First-principles data

1. LaYAl2O6 in R32: HSE06@PBE theoretical min. direct gap 6.721 eV
2. silicon(IV) oxide (SiO2) in Ima2, (001) biaxial strain, ε = +1%: PBE0@PBE theoretical min. direct gap 8.414 eV [experiment: unstrained SiO2 (P42/mnm): optical gap = 8.75 eV (single crystal, 290 K, optical absorption threshold)]
3. Sc2InN3 in P-3m1: HSE06 hybrid DFT theoretical min. direct gap 3.372 eV
4. BaSn3O4, 2D form, at the lattice parameters of PbSn3O4: HSE06@PBE theoretical min. direct gap 2.493 eV
5. Mg2CdIn2SiO8 in Cm: rSCAN theoretical min. direct gap 2.007 eV
6. BiSbAs2O10 in P-1, (100) biaxial strain, ε = -2%: HSE06@PBE theoretical min. direct gap 2.629 eV
7. Al3P2As in P3m1, uniaxial ε_[0001] = +1%, ε⊥ = 0: HSE06@PBE theoretical min. direct gap 2.578 eV
8. cubic BaZrO3 in Pm-3m: DFT (PBEsol) theoretical min. direct gap 3.313 eV [experiment: smallest direct gap = 5.3 eV (cubic perovskite, Γ-Γ)]
9. Sn2SSe3 in P-3m1, (0001) biaxial strain, ε = +3%: PBE0@PBE theoretical min. direct gap 1.438 eV
10. InAl3N4 in Pm: HSE06@PBE theoretical min. direct gap 3.328 eV
11. alpha-caesium lead iodide: PBEsol0 theoretical min. direct gap 2.483 eV
12. Pb3ZrTi2O9 in P4mm, (001) biaxial strain, ε = +2%: rSCAN theoretical min. direct gap 2.114 eV
13. InGaAl2Sb4 in P-4m2: optB88-vdW (remark: doubtful: the gap is so narrow that the bands may be crossed or inverted) theoretical min. direct gap 0.143 eV
14. Ni2SiO4 in Fd-3m, spins alternating (001) planes: DFT (PBE) theoretical min. direct gap 1.154 eV
15. antimony sulphoiodide (SbSI) in P21/m, -1.5% strain applied along the [100] axis: GW (G0W0 from PBE) (remark: doubtful: the cells may differ in a second way, such as a distortion that only some of them made, so their differences needn't come from the stated change) theoretical min. direct gap 2.127 eV [experiment: unstrained SbSI (phase not stated): smallest direct gap = 2.03 eV (thermoabsorption)]
16. SnGeSi2O8 in Pm, +2% biaxial strain parallel to (010), zero out-of-plane strain: HSE06@PBE theoretical min. direct gap 3.416 eV